Computed values

Calculations on tantalum disulfide [C2/m] with optB88-vdW yield a cell volume per atom of 20 Å³/atom. Experimentally, TaS2 (Fmm2) has a volume of 35.06 Å³/atom (diffraction).
Calculations on ScMn2Sb2 [P-3m1] (-2.4% biaxial strain in the (0001) plane) with PBEsol yield a cell volume per atom of 21 Å³/atom.
Calculations on SnSi2O6 [C2] with HSE06@PBE yield a calculated band gap E_g of 5.2 eV.
With SevenNet-l3i5 (machine-learned potential), we obtain for Rh3Cu3Sn2 [R-3m] a formation energy per atom of -0.2 eV/atom.
Calculations on TiOS [P3m1] with vdW-DF yield a cell volume per atom of 17 Å³/atom.
Calculations on nickel oxide [P4/nmm] with rev-vdW-DF2 yield a near-Fermi-level density of states (DOS, window half-width ≈ 0.2 eV) of 0.828 states/eV per atom.
Calculations on sinoite (disilicon dinitride oxide) (+3% biaxial strain in the (010) plane, other dimensions held) with PBE+D3(BJ) yield a m_h* (harmonic average over directions) of 2.010 m_0, a strain energy of 21.64 meV/atom and a mean biaxial stress (tension positive) of 9.630 GPa.
Calculations on CsAlO2 [Fd-3m] with LDA yield a Hill-averaged Poisson ratio of 0.302, a longitudinal wave speed c_L in a polycrystal of 5.879 km/s, a transverse acoustic velocity v_T in polycrystalline form of 3.132 km/s and an elastic Debye temperature θ_D of 411.9 K.
With r2SCAN, we obtain for Co4NiSi10 [Immm] (at 4 GPa) a cell volume per atom of 12 Å³/atom.
With rSCAN, we obtain for CrMn2ScN [P4/mmm] a magnetization M of 0.8 μB/atom.
Calculations on SnPb3Se4 [Cmmm] (-0.75% biaxial strain in the (001) plane) with PBE yield a longest center-to-vertex distance in the Se coordination polyhedron of 3.115 Å and an ε_zz (z normal to the (001) plane) of 0.599 %.
With GLLB-SC, we obtain for Ga5AlP6 [Cm] a calculated lowest direct band-gap energy E_dir of 2.863 eV.
Calculations on MgNiFe4O8 [R3m] with BLYP yield a magnetization M of 1.4 μB/atom. Experiment gives MgNiFe4O8 (alloy, Fd-3m) a saturation moment per atom of 0.2132 μB (nanostructure, 5 K, SQUID saturation magnetization).
With PBEsol, we obtain for Hf5Nb3C8 [P4/mmm] (+1.5% biaxial strain in the (100) plane, other dimensions held) a near-Fermi-level density of states (DOS, window half-width ≈ 0.4 eV) of 0.253 states/eV per atom and a mean biaxial stress (tension positive) of 9.560 GPa.
Calculations on 3R-molybdenum disulfide [R3m] (+1.5% biaxial strain in the (0001) plane) with rev-vdW-DF2 yield a strain energy of 6.469 meV/atom and a mean biaxial stress (tension positive) of 3.861 GPa.
With PBEsol, we obtain for rubidium cadmium bromide [Pm-3m] an incompressibility of 29 GPa.
With revTPSS, we obtain for SnSi2C3 [P3m1] (-3% biaxial strain in the (0001) plane, other dimensions held) a strain energy of 32.72 meV/atom and a mean biaxial stress (tension positive) of -14.74 GPa.
Calculations on Ca3SnI8 [P3m1] with optB88-vdW yield a m_h* (harmonic average over directions) of 2.524 m_0.
Calculations on TiPtS4 [P2/m] (on the lattice of HfPtS4) with TASK (remark: doubtful) yield an electron effective mass m* of 1.30 m_0.
Calculations on Si5Ge2Sn3 [Cm] (+2% biaxial strain in the (001) plane) with GFN1-xTB (tight binding) yield a cell volume per atom of 26 Å³/atom.
Calculations on HgGeSe2 [P-6m2] with r2SCAN+rVV10 (remark: doubtful: it includes the strain energy of another functional's geometry) yield a formation energy per atom of 0.1 eV/atom.
Calculations on Mg2Zn3O5 [Imm2] with rigid-ion Morse (force field) (remark: without LO-TO splitting) yield a top zone-centre optical mode of 660 cm-1.
Calculations on an atomically thin sheet of GeBi2Se2Te2 with PW91 (remark: doubtful: the gap is so narrow that the bands may be crossed or inverted) yield a calculated lowest direct band-gap energy E_dir of 0.361 eV.
With MACE-MPA-0 (machine-learned potential), we obtain for KCu3MnS4 [P-43m] (+1.5% biaxial strain in the (001) plane) a strain energy of 1.177 meV/atom and a mean biaxial stress (tension positive) of 0.600 GPa.